Calculated properties

SevenNet-l3i5 (machine-learned potential) gives a neutral In-on-Ni antisite in Zr2RhNiCu2In2 in P-4m2 (32-atom cell, from the pure elements) a defect formation enthalpy ΔHf of 1.14 eV.
MACE-MPA-0 (machine-learned potential) predicts that MgSc2Pd3 in P-3m1 has a Hill shear modulus of 30.66 GPa, a Hill-averaged Young's modulus of 82.86 GPa, an elastic modulus C11 of 144.7 GPa, an elastic modulus C12 of 72.69 GPa, an elastic modulus C13 of 61.67 GPa and an elastic modulus C33 of 154.1 GPa.
HSE06 gives a (010)-oriented TaWMo2 surface in Immm, orthorhombic (4.5 Å thick film) a theoretical E_gap of 0.00 eV.
HSE06 gives Ba2TlNbO6 in R-3, rhombohedral a theoretical largest Eg near the Fermi energy of 3.701 eV and a theoretical electronic gap between occupied and empty levels of 3.701 eV.
r2SCAN+D3(BJ) gives Sr incorporated on the Rb sublattice (SrRb) in RbLaTl2Br6 in R3, rhombohedral (1-in-4 replacement) a cell spin magnetic moment of 1 μ_B and a maximum site-projected spin moment of 0.112 μ_B.
PBEsol gives Al incorporated on the Ga sublattice (AlGa) (site 1 of 3) in Sr2Pd3AuGa4 in P-4m2, tetragonal (1-in-16 replacement) a mean density of states in a window of roughly ±0.4 eV centred on EF of 0.513 states/eV per atom.
MACE-MPA-0 (machine-learned potential) predicts that B incorporated on the C sublattice (BC) (site 1 of 6) in Ta2Mo3CrC6 in P3m1, trigonal (1-in-24 replacement) has a ΔE_sub of 0.42 eV.
LDA gives a neutral Ti antisite on the Fe site (TiFe) in Ti2Fe2Rh2GaAl in P-4m2, tetragonal (32-atom supercell, referenced to the pure elements) (remark: doubtful: it includes the strain energy of another functional's geometry) a defect formation enthalpy ΔHf of 1.11 eV.
r2SCAN predicts that the (10-10) surface of Ca3Ag3As2Sb in P-62m (18.7 Å film) (remark: doubtful) has an E_vac − EF of 2.15 eV.
r2SCAN predicts that Nb2Mo2CN3 in P2/m has a mean density of states in a window of roughly ±0.4 eV centred on EF of 0.259 states/eV per atom.
PBEsol predicts that a (111)-oriented La6In2N surface in Fm-3m, cubic (17.5 Å thick film) has a mean density of states in a window of roughly ±0.2 eV centred on EF of 1.170 states/eV per atom.
HSE06 gives a (100)-oriented Sn2MnTe4 surface in C2/m, monoclinic (20.3 Å thick film) a net magnetization of 0.58 μB per atom.
r2SCAN gives a neutral Hf vacancy defect (VHf) in HfNb2AlC2 in P63/mmc, hexagonal (calculated in a cell of 48 atoms) an average outward movement of the atoms coordinating the defect site of 0.077 Å and a maximum host-atom displacement of 0.080 Å.
PBEsol predicts that LaYPS in R3m, rhombohedral has a mean density of states in a window of roughly ±0.4 eV centred on EF of 0.349 states/eV per atom.
LDA predicts that a (11-20)-oriented Sc2PBi surface in R3m, rhombohedral (5.6 Å thick film) has a mean density of states in a window of roughly ±0.2 eV centred on EF of 0.826 states/eV per atom.
rev-vdW-DF2 gives TaGe in P213, cubic a mean density of states in a window of roughly ±0.4 eV centred on EF of 0.383 states/eV per atom.
PBEsol gives a (110)-oriented Ni2PtF8 surface in C2/m, monoclinic (10.8 Å thick film) (remark: not the ground state) an E_surf of 0.92 J m⁻².
r2SCAN+D3(BJ) gives CsKSeF6 in P312, trigonal a theoretical largest Eg near the Fermi energy of 4.893 eV and a theoretical electronic gap between occupied and empty levels of 4.893 eV.
HSE06 predicts that Ca3Ni7Si2 in R-3m, rhombohedral has a mean density of states in a window of roughly ±0.4 eV centred on EF of 0.360 states/eV per atom.
PET-MAD-S 1.6 (machine-learned potential) predicts that HfZrTiN2 in Cm has a heat of formation of -1.63 eV/atom.
r2SCAN predicts that the (010) surface of CdSbO2Cl in P21/m (12.0 Å film) has a mean nearest-neighbour distance of 2.155 Å, a film thickness measured between the outermost atomic centers of 10.39 Å and a separation of the closest pair of atoms of 1.961 Å.
PBEsol gives a (10-10)-oriented Mg5Bi surface in P-62m, hexagonal (9.6 Å thick film) (remark: doubtful) a mean density of states in a window of roughly ±0.2 eV centred on EF of 0.608 states/eV per atom.
HISS predicts that La2Pd2In in P4/mbm, tetragonal has a mean density of states in a window of roughly ±0.4 eV centred on EF of 0.501 states/eV per atom.
r2SCAN predicts that the (11-20) surface of RuTlTeO6 in P312 (7.9 Å film) has a net magnetization of 0.04 μB per atom.
BLYP predicts that Ti3Ir2NiInAl2 in Amm2, orthorhombic has a mean density of states in a window of roughly ±0.4 eV centred on EF of 0.474 states/eV per atom.
SCAN predicts that cubic Laves phase YbIr2 has an atomic volume of 16.5 Å3/atom. Experiment gives YbIr2 (Fd-3m) a volume of 17.37 Å³/atom (diffraction).
r2SCAN gives a neutral Ta vacancy defect (VTa) (site 2 of 2) in TiAlTa2C4 in P2/m, monoclinic (32-atom supercell, referenced to the pure elements) a defect formation enthalpy ΔHf of 7.03 eV.
BEEF-vdW predicts that Zn incorporated on the Cu sublattice (ZnCu) in Cu2SnTe3 in Cm, monoclinic (1-in-10 replacement) has a mean density of states in a window of roughly ±0.4 eV centred on EF of 0.331 states/eV per atom.
PBEsol gives a (10-10)-oriented La2Cu6P3 surface in P-62m, hexagonal (18.5 Å thick film) an E_vac − EF of 2.84 eV.
r2SCAN predicts that Li incorporated on the Au sublattice (LiAu) in Au2AgIn2Sn in P-4m2, tetragonal (1-in-8 replacement) has a ΔE_sub of 0.37 eV.
LDA predicts that HoOH in F-43m has a maximum site-projected spin moment of 3.963 μ_B.
PBEsol gives the (010) surface of Ta2NiGe in P21/m (7.2 Å film) an E_surf of 2.73 J m⁻².